Q: What does r2SCAN+D3(BJ) give for SrCuSeF (space group No. 129)?
A: The electron effective mass is 0.29 m0.

Task: estimate the MS-PBEl result for HfZrAg (space group I4mm).
Answer: enthalpy of formation -0.16 eV atom⁻¹

Task: estimate the DD-RSH-CAM result for nitrogen (space group No. 167) (+2.4% shear strain between [1-100] and [11-20]).
Answer: theoretical bandgap energy 14.93 eV
Measurements on N2 (Pa-3) find an optical gap of 8.5 eV (film, 6 K, VUV absorption).

Task: estimate the HSE06+D3 result for carbon dioxide (space group No. 136) (remark: doubtful: two programs disagree under rVV10).
Answer: hole effective mass (harmonic mean over directions) 3.394 m0

Q: What does HSE06 give for FrCrSe2 (space group No. 166)?
A: The unit cell dimension a is 3.923 angstrom, the c-axis lattice parameter is 24.42 angstrom, the ρ is 6.629 g cm⁻³ and the average nearest-neighbour interatomic distance is 2.852 angstrom.

Q: What does LDA give for MoSeTe (space group No. 2)?
A: The theoretical bandgap energy is 0.00 eV.

Q: What does PBEsol+DMFT give for BaTiAs2 (space group No. 194)?
A: The largest long-lived d-shell local moment in the paramagnetic state is 0.044 Bohr magnetons, the largest instantaneous d-electron local moment is 1.492 Bohr magnetons and the quasiparticle mass renormalization is 1.093.

Task: estimate the WC result for Sc3GaO6 (space group No. 146) (remark: doubtful: it includes the strain energy of another functional's geometry).
Answer: enthalpy of formation -3.33 eV atom⁻¹